Q: What does DFT (r2SCAN) give for Sr2Pd3Au (space group R-3m)?
A: The modulus of rigidity (G) is 35.3 GPa, the modulus of elasticity is 93.5 GPa, the Poisson's ratio is 0.33, the density is 9.19 g/cc, the bulk modulus −V(∂P/∂V) is 89.3 GPa and the universal anisotropy factor AU is 0.32.

Q: What does r²SCAN+rVV10 give for LiTlSn2Br6 (space group R3)?
A: The energy separation between the two highest valence bands is 1.32 eV.

Q: What does r²SCAN+rVV10 give for C18H15Cl3PSb (space group P-1)?
A: The mean atoms-in-molecules (AIM) basin volume for C is 11.8 Å^3, the mean atoms-in-molecules (AIM) basin volume for Sb is 22.6 Å^3, the mean atoms-in-molecules (AIM) basin volume for P is 11.7 Å^3, the mean atoms-in-molecules (AIM) basin volume for H is 6.8 Å^3 and the mean atoms-in-molecules (AIM) basin volume for Cl is 31.8 Å^3.

Task: estimate the DFT (r2SCAN) result for CuZnCr4Se8 (space group F-43m).
Answer: Cu atomic magnetic moment μ(Cu) -0.16 Bohr magnetons and Cr atomic magnetic moment μ(Cr) 2.90 Bohr magnetons
Measurements on Cu0.5Zn0.5Cr2Se4 (alloy, Fd-3m) find an ordered moment of 2.49 μB (for Cr, low-temperature neutron diffraction).

Q: What does r²SCAN+rVV10 give for Ba3SnS4 (space group Pm-3m)?
A: The formation energy is -1.9 eV atom⁻¹.

Q: What does DFT (r2SCAN) give for ScNbNi4Al2 (space group P4/mmm)?
A: The Sc 3d PDOS at EF (states/eV/Sc atom) is 0.48, the Nb 4d PDOS at EF (states/eV/Nb atom) is 1.04, the Ni 3d PDOS at EF (states/eV/Ni atom) is 0.71 and the Al 3p PDOS at EF (states/eV/Al atom) is 0.33.

Q: What does r²SCAN+rVV10 give for Hg4TeSe3 (space group Pmn21)?
A: The density is 7.97 g/cc.

Q: What does hybrid DFT (HSE06) give for RhPt3Cu (space group P21/m)?
A: The calculated energy band gap is 0.0 eV.

Task: estimate the r²SCAN+U+rVV10 result for FeGa2Cl6 (space group C2/c).
Answer: volume 25 Å³ per atom

Task: estimate the r²SCAN+rVV10 result for CoTiTe2 (space group Cmce).
Answer: zz component of the Co electric-field-gradient tensor in its principal axis system 5.51 ×10²¹ V/m², Co quadrupolar asymmetry parameter ηQ 0.05, unsigned quadrupole coupling constant (QCC) of Co 55.9 MHz, highest pure quadrupole resonance frequency of cobalt 12.0 MHz, zz component of the Ti electric-field-gradient tensor in its principal axis system 4.61 ×10²¹ V/m² and Ti quadrupolar asymmetry parameter ηQ 0.10

Q: What does hybrid DFT (HSE06) give for NiInHfSe3 (space group Cmcm)?
A: The calculated energy band gap is 0.8 eV.

Q: What does r²SCAN+rVV10 give for Y3Sb2S (space group Immm)?
A: The formation energy is -1.7 eV atom⁻¹.